{"compound": "LaPt₄Pd", "space_group": "P6̄m2", "method": "GGA-PBEsol", "resistivity times mean free path, ρλ (in the basal plane) [10⁻¹⁶ Ω m²]": 15.14, "resistivity times mean free path, ρλ (along c) [10⁻¹⁶ Ω m²]": 8.207, "Poisson's ratio (Hill average)": 0.318, "longitudinal speed of sound in a polycrystal [km/s]": 4.399, "transverse speed of sound in a polycrystal [km/s]": 2.272, "elastic Debye temperature [K]": 288.0}
{"compound": "GaAl2BN4", "space_group": "P3m1", "method": "GGA-PBEsol", "hole mass (harmonic mean over directions) [m_e]": 0.770, "shear modulus (Hill average) [GPa]": 92.51, "Young's modulus (Hill average) [GPa]": 243.1, "elastic constant C11 [GPa]": 325.0, "elastic constant C12 [GPa]": 197.2}
{"compound": "ordered Zn₀.₅Cd₀.₅I₂", "space_group": "P222₁", "system": "same cell size and shape as ZnCdAt₄", "method": "r²SCAN", "remark": "without LO-TO splitting", "highest zone-center phonon frequency [cm⁻¹]": 181}
{"compound": "MgCd₂Nd", "space_group": "Fm3̄m", "method": "HSE06", "energy of mixing from Mg3Nd and Cd3Nd in the Fm-3m structure [meV/atom]": -63.02}
{"compound": "InGa₅Sb₆", "space_group": "P3m1", "method": "HSE06", "volume [Å³ per atom]": 29.9}
{"compound": "Ir₂Si", "space_group": "Fm3̄m", "method": "AM05", "density of states within about 0.2 eV of the Fermi level [states/eV per atom]": 0.824, "mean Fermi velocity [10⁵ m/s]": 6.583, "shear modulus (Hill average) [GPa]": 75.86, "Young's modulus (Hill average) [GPa]": 208.8, "Poisson's ratio (Hill average)": 0.376, "longitudinal speed of sound in a polycrystal [km/s]": 4.933}
{"compound": "PdNiAuSn", "space_group": "I4̄m2", "method": "HSEsol", "computed band gap [eV]": 0.00}
{"compound": "B2 MnZn", "method": "SevenNet-0 (machine-learned potential)", "volume [Å³ per atom]": 13.6, "expt.": "volume 14.47 Å³/atom (diffraction)"}
{"compound": "Cd₅NiO₆", "space_group": "C2/m", "method": "r²SCAN", "formation energy [eV per atom]": -1.19}
{"compound": "ordered Cd₀.₂₅Zn₀.₅Hg₀.₂₅S₀.₂₅Te₀.₇₅", "space_group": "Amm2", "method": "rSCAN", "remark": "doubtful: it includes the strain energy of another functional's geometry", "formation energy [eV per atom]": -0.49}
{"compound": "TlHI₂", "space_group": "C2/c", "method": "r2SCAN+rVV10", "mean distance from the Tl site to its 2 nearest neighbours [Å]": 3.051}
{"compound": "LiCuGa2SeS3", "space_group": "P1", "method": "r2SCAN+rVV10", "mean electron effective mass [electron masses]": 0.22}